formula, space group, case, method, volume [Å³ per atom], experiment
hexagonal V3AlC2, P6_3/mmc, -, PET-MAD-S 1.6 (machine-learned potential), 10.9, -
tetragonal LaSc4, I4/mmm, -1.2% axial strain in the [001] direction, LDA, 25.0, -
cubic MgZrIrCo, F-43m, +1.5% biaxial strain parallel to (110), PBEsol, 15.5, -
enargite-type copper thiophosphate, -, -0.5% biaxial strain parallel to (010), PBEsol, 16.6, unstrained Cu3PS4 (Pmn21): volume = 17.52 Å³/atom (diffraction)